HSE06 gives the (110) face of Hf4ZrC5 (space group #87) (5.2 Å thick) a density of states within about 0.2 eV of the Fermi level of 0.067 states/eV per atom.

PBEsol predicts that Fe2CoNi5 (space group Cmmm) has a bulk modulus of 229 GPa.

BEEF-vdW gives Y_La (15-fold site) in La4Pd2Sn5 (space group #12) (1 out of 12) (remark: doubtful: it includes the strain energy of another functional's geometry) a substitution energy of 0.39 eV.

MACE-MPA-0 (machine-learned potential) predicts that a neutral Si vacancy (next to 4 Ge) in Sn2Si4CGe5 (space group R3) (24-atom cell, from the pure elements) has a formation energy of 0.99 eV.

r²SCAN gives La2PtN2 (space group #69) a calculated band gap of 0.00 eV.

PBEsol predicts that neutral P_Ga (site 4 of 4) in In2Ga6P7As (space group #8) (32-atom supercell) has a mean outward shift of the defect site's first shell of neighbours of -0.008 Å and a largest shift of a host atom of 0.119 Å.

r²SCAN predicts that Mg2Cd3Se2Te3 (space group I-4m2) has a hole mass (harmonic mean over directions) of 0.350 m_e.

r²SCAN predicts that neutral Ge_Ni (site 2 of 3) in Y2Ni4SnGe3 (space group #115) (pure-element reservoirs, 30-atom supercell) (remark: doubtful) has a formation energy of 1.01 eV.

r²SCAN gives Cu_Hg in HgMgSeTe (space group #160) (1 out of 7) a lattice constant a of 4.430 Å, a lattice constant c of 21.55 Å, a mean distance from the doped site to its 4 nearest neighbours of 2.493 Å and a change in volume per atom of -2.663 %.

PBEsol predicts that IrCoNi4Al6 (space group I4mm) has a density of states within about 0.4 eV of the Fermi level of 0.489 states/eV per atom.

r²SCAN+rVV10 predicts that Zr2CuGe4 (space group #63) has a density of states within about 0.4 eV of the Fermi level of 0.279 states/eV per atom.

HSE12s predicts that SrNi4Cu8 (space group #12) has a density of states within about 0.4 eV of the Fermi level of 0.281 states/eV per atom.

PBEsol gives Fe_Si in cadmium silicon phosphide (space group #122) (1 out of 8) a calculated gap between filled and empty levels of 0.136 eV.

HSE06 gives La3AuGa3Ge2 (space group #189) a calculated band gap of 0.00 eV.

r²SCAN+D3(BJ) gives the (10-10) face of cesium hexachloroplumbate(IV) (space group #164) (18.9 Å thick) an ionization energy of 6.75 eV.

HSE06 gives the (100) face of TaRuCo2 (space group #139) (9.2 Å thick) (remark: doubtful: it includes the strain energy of another functional's geometry) a surface energy of 3.29 J/m².

HSE03 gives the (010) face of AgCd2GaSe4 (space group #8) (4.2 Å thick) (remark: doubtful: it includes the strain energy of another functional's geometry) a surface energy of 0.19 J/m².

HSE06 gives the (100) face of BaZrWN4 (space group #11) (10.9 Å thick) a calculated band gap of 2.40 eV.

vdW-DF gives the (001) surface of BaAsF (space group Cmcm) (8.7 Å film) a calculated band gap of 0.00 eV.

HSE06 predicts that Zn_Cu in Sc3Cu (space group #62) (1 out of 8) has a calculated gap between filled and empty levels of 0.000 eV.

r²SCAN+rVV10 predicts that Cs_K in K2NaAlP2 (space group #72) (1 out of 8) has a calculated widest gap near the Fermi level of 2.048 eV and a calculated gap between filled and empty levels of 2.048 eV.

r²SCAN predicts that Ni_Li (site 2 of 2) in wurtz-kesterite Li2CoSnS4 (1 out of 8) has a lattice constant a of 6.320 Å, a lattice constant b of 6.705 Å, a lattice constant c of 10.10 Å, a mean distance from the doped site to its 4 nearest neighbours of 2.298 Å and a change in volume per atom of -1.557 %.

r²SCAN+D3(BJ)-ATM predicts that NbAgGe2 (space group P4/nmm) has a density of states within about 0.4 eV of the Fermi level of 0.299 states/eV per atom.

As measured, undoped In0.75Ga0.25As (alloy, F-43m) has a band gap of 0.57 eV (12 K, band-to-band photoluminescence peak). HSE06 predicts that S_As (site 4 of 4) in In3GaAs4 (space group #6) (1 out of 16) has a calculated widest gap near the Fermi level of 0.292 eV and a calculated gap between filled and empty levels of 0.000 eV.